formula & symmetry & case & experiment & functional & remark & result \\
\hline
PaOI2 & R3m & - & - & r2SCAN+rVV10 & - & volume 27 Å³ per atom \\
strontium gold nitride (SrAuN) & C2/m & - & - & r2SCAN+rVV10 & - & formation energy -0.6 eV per atom \\
CsCu3O2 & P-3m1 & - & volume 21.65 Å³/atom (diffraction) & r2SCAN+rVV10 & - & volume 20 Å³ per atom \\
Ca$_{3}$Sb$_{4}$O$_{13}$ & R3m & - & - & r²SCAN & - & volume 14 Å³ per atom \\
CsVO$_{2}$(OH)$_{2}$ & Fdd2 & - & - & DD-r2SCANH with spin-orbit coupling & - & excess of the least direct gap over the band gap by DD-r2SCANH 0.00 eV \\
ScPb & Fm-3m & - & - & r2SCAN+rVV10 & - & magnetic moment 0.0 μB per atom \\
CaPb$_{3}$ intermetallic & Pm$\bar{3}$m & (221) facet & - & PBE & - & surface energy 0.5 J/m² \\
OsBe & Pm-3m & - & - & r²SCAN & - & density 15.29 g/cm³; cohesive energy 5.97 eV/atom; states at Fermi level 0.71 per eV per atom \\
lanthanum europium ruthenium boride (LaEuRu$_{6}$B$_{4}$) & Pmmm & - & - & r²SCAN & the magnetic order is undecided & magnetic moment 0.5 μB per atom \\
Zr2CoAg2 & I4/mmm & - & - & r²SCAN & - & volume 18 Å³ per atom \\
rhodium vanadate & Cmcm & - & - & r²SCAN & - & formation energy -1.9 eV per atom \\
Rb$_{2}$SeCl$_{6}$ & Fm$\bar{3}$m & - & - & r2SCAN+rVV10 & - & magnetic moment 0.0 μB per atom \\
Os3Re/Re/Ru(0001), 400 °C, 100 Pa & - & - & - & VASP (RPBE) & - & lowest exchange energy with the second layer 0.35 eV; barrier of OH + H 1.15 eV; log10 of the cleaning time in seconds 3.69 \\
Si: the Si(001) surface with 3 Ge and 1 Si added, structure a57764 & - & - & - & r²SCAN & - & energy from the start -0.98 eV \\
cesium thorium arsenide (CsTh$_{4}$As$_{5}$) & R$\bar{3}$m & (0001) facet & - & PBE & - & surface energy 0.3 J/m² \\
thulium pyrogermanate & C2/m & - & Tm2Ge2O7 (P41212): volume 12.78 Å³/atom (diffraction) & r²SCAN & - & volume 14 Å³ per atom \\
RaSeS & P4/mmm & - & - & r2SCAN+rVV10 & - & formation energy -1.5 eV per atom \\
GaAs doped to 10^18.1 cm⁻³ with magnesium, grown at 1000 °C in 10^−2 bar of hydrogen with the anion chemical potential a fraction 0 of the way from the anion-poor to the anion-rich limit, and subsequently annealed at 500 °C & - & - & - & VASP (PBEsol) & - & log10 of the holes per cm³ 18.31; log10 of the compensating charge per cm³ 14.02; supersaturation -0.574 eV \\
HfO2: the (−111) surface of monoclinic HfO2 with 4 H added and 1 O removed, structure 6812c3 & - & - & - & our DFT code (PBEsol) & - & energy from the start -2.13 eV \\
strontium cerium nitride (SrCeN$_{2}$) & R$\bar{3}$m & (10$\bar{1}$4) facet & - & r2SCAN+rVV10 & - & surface energy 0.9 J/m² \\
uranium cobalt germanide (UCoGe$_{3}$) & I4mm & - & - & r²SCAN & - & volume 18 Å³ per atom \\
WS$_{2}$ with 10^20.7 niobium dopant atoms per cubic centimetre, synthesized at 1100 °C with the anion share set to 0.5 & - & - & - & VASP (PBEsol) & in holes, at the solubility limit & log10 of the doping limit per cm³ 20.76 \\
BaRhGa intermetallic & P4/nmm & - & - & r²SCAN & - & volume 27 Å³ per atom \\
CsCl-type VMn & - & - & volume 12.19 Å³/atom (diffraction) & r²SCAN & - & volume 13 Å³ per atom \\